First-principles data

CuGa4AlTe8 (P-42m) by GW (G₀W₀@PBEsol) => calculated E_gap 0.7 eV
RbMnVF6 (P312, trigonal) by EV93 (remark: doubtful: the run may have ended in a false, metastable or unconverged electronic or spin state) => calculated E_gap 0.0 eV
Co4Pt5Cu (P4/mmm), +3% biaxial strain in the (001) plane, other dimensions held by r²SCAN => calculated E_gap 0.0 eV
KLiAuAs (R3m, rhombohedral), lattice fixed to that of KLiTlAs by r²SCAN => calculated E_gap 0.0 eV
CuAgAl2Te4 (P1, triclinic) by r²SCAN => calculated E_gap 0.4 eV
La4FeCuCo2Ge8 (Cm), -1.5% biaxial strain in the (001) plane by DFT-LDA => calculated E_gap 0.0 eV
HfZr3S6Se2 (R-3m, rhombohedral), lattice fixed to that of TiZr3S6Se2 by WC => calculated E_gap 0.0 eV
TaV2MoO6 (R3), +1.6% biaxial strain in the (0001) plane by MS2 => calculated E_gap 0.0 eV
ZrTe5 (Cmcm, orthorhombic), +1.5% strain along [001], no Poisson relaxation by SCAN+rVV10 => calculated E_gap 0.0 eV; vs measured: unstrained ZrTe5 (orthorhombic Cmcm): band gap = 0.01 eV (single crystal, 2 K, magneto-optical transmission)
MgZn2Cl6 (C2/m), -1.5% biaxial strain in the (001) plane by HSE => calculated E_gap 6.0 eV
C4H4O2 (P2_1, monoclinic), +3% isotropic strain within the (001) plane by HSE06+D3 => calculated E_gap 5.0 eV
CrAg3 (I4/mmm) by HSE => calculated E_gap 0.0 eV
Ti4InN2S (P-6m2, hexagonal), +1.2% isotropic strain within the (11-20) plane by HSE => calculated E_gap 0.0 eV
C10H18 (P2_1/c, monoclinic), at p = 2 GPa by r2SCAN+rVV10 => calculated E_gap 6.7 eV
Ti3GaC (Pm-3m, cubic) by HSEsol+SOC => calculated E_gap 0.0 eV
ordered AlAs0.25Sb0.75 (R3m, rhombohedral) by HSE => calculated E_gap 1.1 eV
CaPdCuGa2 (I-4m2, tetragonal), at p = 10 GPa by GGA-PBEsol => calculated E_gap 0.0 eV
Pt5S3Se6Te (P3m1, trigonal), +2.25% isotropic strain within the (0001) plane by r2SCAN+D3(BJ) => calculated E_gap 0.0 eV
Pb7Se3Te4 (R-3m, rhombohedral), uniaxial strain ∥ [0001]: -1.6% by HSE => calculated E_gap 0.9 eV
SnO (Pmn21) by HSE06+D3(BJ) => calculated E_gap 2.1 eV; vs measured: SnO (P4/nmm): band gap = 0.7 eV
Sr2CdPBi (P2_1/m, monoclinic), lattice fixed to that of Sr2ZnPBi by r²SCAN => calculated E_gap 0.4 eV
ZnIn2Se4 (R3m, rhombohedral) by revPBE0 => calculated E_gap 1.4 eV; vs measured: ZnIn2Se4 (I-4): band gap = 1.82 eV
SnO2 (C2/m, monoclinic), lattice fixed to that of PbO2 by HSE => calculated E_gap 1.7 eV; vs measured: unstrained SnO2 (tetragonal): band gap = 3.6 eV (bulk value)
SrBi2PbO6 (R3), on the lattice of SrBi2TiO6 by DD-r2SCANH => calculated E_gap 3.4 eV
Mo3Co3Ru2 (Pmm2, orthorhombic) by HSE => calculated E_gap 0.0 eV
ordered Mo1.5W1.5Si (R32, rhombohedral), -1% isotropic strain within the (0001) plane by HSE => calculated E_gap 0.0 eV
CuGeF4 (C2/c, monoclinic), at p = 9 GPa by r2SCAN0 => calculated E_gap 4.2 eV
TiO2 (I41/a), on the lattice of NbO2 by HSE => calculated E_gap 3.8 eV; vs measured: unstrained TiO2 (tetragonal): band gap = 3.05 eV
Cu2Sn3GeTe6 (C2/m, monoclinic) by SOGGA => calculated E_gap 0.0 eV
Pd2ScTe3 (P-3m1, trigonal) by rev-vdW-DF2 => calculated E_gap 0.0 eV
SeOI2 (Pmmn, orthorhombic) by HSE06+D3(BJ) => calculated E_gap 1.8 eV
Fe2PtAl3 (P4/mmm, tetragonal), uniaxial strain ∥ [100]: -2% by r²SCAN => calculated E_gap 0.0 eV